First-principles data

| formula | symmetry | system | theory | remark | result | measured |
|---|---|---|---|---|---|---|
| ZnSnO3 | R32 | - | HSE06@PBE | - | calculated band gap Eg 2.99 eV | ZnSnO3 (R-3): band gap = 3.7 eV (powder, optical absorption) |
| SnPBr | P3m1, No. 156 | under an applied pressure of 2 GPa | HSE06@PBE | - | calculated minimum vertical band gap 1.779 eV | - |
| SrCdF4 | P4/nmm | - | PET-MAD-S 1.6 (machine-learned potential) | without LO-TO splitting | maximum zone-center phonon frequency (no LO-TO splitting) 393 1/cm | - |
| MgZnHfSnO6 | R3 | +1.2% uniaxial strain along [0001] | SCAN | - | calculated band gap Eg 3.78 eV | - |